[r2SCAN+D4] monoclinic RhSe3 (C2/m, no. 12): volume per atom = 21.6 Å³/atom
[DFT (r2SCAN)] Bi2ZnO6 (P42/mnm): volume per atom = 12.8 Å³/atom
[r2SCAN+rVV10] trigonal K2PdSr2 (P-3m1, no. 164): volume per atom = 51.0 Å³/atom
[DFT (r2SCAN)] Ge3(BO3)N3 (P63/m): volume per atom = 12.3 Å³/atom
[r2SCAN+rVV10] monoclinic AlCl2N3 (C2/m, no. 12): volume per atom = 16.5 Å³/atom
[hybrid DFT (HSE06)] triclinic Na4O5W (P-1, no. 2): volume per atom = 12.0 Å³/atom
[r2SCAN+rVV10] rhombohedral Ca2HgN (R-3m, no. 166): volume per atom = 21.7 Å³/atom
[DFT-PBEsol] tetragonal Ge2HoPd2 (P4/nmm, no. 129): volume per atom = 17.8 Å³/atom; vs lab value: Ge2HoPd2 (I4/mmm): volume 17.78 Å³/atom (diffraction)